First-principles data

Ba4Ni intermetallic (Pm-3m) / MS-B86bl / volume: 52.2 Å³ per atom
Ca2HFBr2 (P-4m2) / r²SCANh / calculated band gap: 5.52 eV
IrPtAg3Al5 intermetallic (P4mm), fixed IrPtNi3Al5 cell / PBEsol / calculated band gap: 0.00 eV
gold indium gallium telluride Au2InGaTe4 (I-42m) / SCAN+rVV10 / energy of formation: -0.24 eV per atom
gold silver phosphide Au2Ag6P (Immm) / HSE06 / energy of formation: 0.06 eV per atom
magnesium lanthanum zirconium oxide MgLa2ZrO6 (R-3), +1% biaxial strain parallel to (0001) / r²SCAN+rVV10 / calculated band gap: 4.63 eV
indium tin fluoride In2SnF4 (I4/mmm) / r²SCAN+rVV10 / volume: 17.9 Å³ per atom
C8H7BrO2Ru (P-1), at 2 GPa / optB88-vdW / calculated smallest direct gap: 2.512 eV
lead cadmium sulfide PbCd3S4 (Pm) / PBE0 / calculated band gap: 2.34 eV
Ge3Si2C (Cm), -2% biaxial strain parallel to (001) / GFN1-xTB (tight binding) / density of states within about 0.2 eV of the Fermi level: 0.067 states/eV per atom / energy relative to the unstrained cell: 8.768 meV/atom / mean in-plane stress, positive in tension: -3.689 GPa
Ga7AlTeSe7 (P3m1), at 4 gigapascals / MN12-SX / calculated band gap: 1.19 eV
TaN (tantalum nitride) (P63mc) / r2SCAN / density: 12.45 g/cm³ / mean distance to the nearest neighbour: 1.966 Å / lattice constant a: 3.138 Å / lattice constant c: 6.097 Å / shortest distance from Ta to another atom: 1.966 Å [experimental value: TaN (phase not stated): density 13800 kg/m³]
LuSF (P4/nmm) / r2SCAN / volume: 15.3 Å³ per atom [experimental value: LuSF (R-3m): volume 18.72 Å³/atom (diffraction)]
scandium iron antimonide ScFeSb (P63mc), ferromagnetic / SOGGA / net moment: 0.46 μB per atom
YTiMoIr2 intermetallic (I-4m2) / HSE06 / energy of formation: -0.68 eV per atom
Bi2OS2 (P4/nmm) / LDA / calculated band gap: 0.82 eV [experimental value: band gap 0.99 eV (tetragonal layered, CeOBiS2 type, powder, diffuse reflectance)]
vanadium molybdenum oxide V2MoO8 (Cmm2) / HSE06 / mean electron mass: 0.94 electron masses
CH3Cl3Sn (Pnma), at 6 gigapascals / DSH / calculated band gap: 6.21 eV
Ga5Al3Se7S (P3m1), at 1 GPa / mTASK / calculated band gap: 1.81 eV
Fe2Co3Ni4 (C2/m) / PBEsol / volume: 10.6 Å³ per atom
lutetium scandium copper oxide Lu2ScCuO6 (P-1) / HSE06+BSE (remark: doubtful) / binding energy of the lowest direct exciton: 0.961 eV
HfZrIr2Co2In2 (P-4m2), -1.6% biaxial strain parallel to (001) / LDA / density of states within about 0.2 eV of the Fermi level: 0.617 states/eV per atom / spin polarisation near the Fermi level: 9.25 % / largest spin moment on one atom: 0.564 μB
MgAu2SiSe4 (I-42m) / r2SCAN / volume: 24.7 Å³ per atom
PbGe3 (P-4m2) / r2SCAN / volume: 27.1 Å³ per atom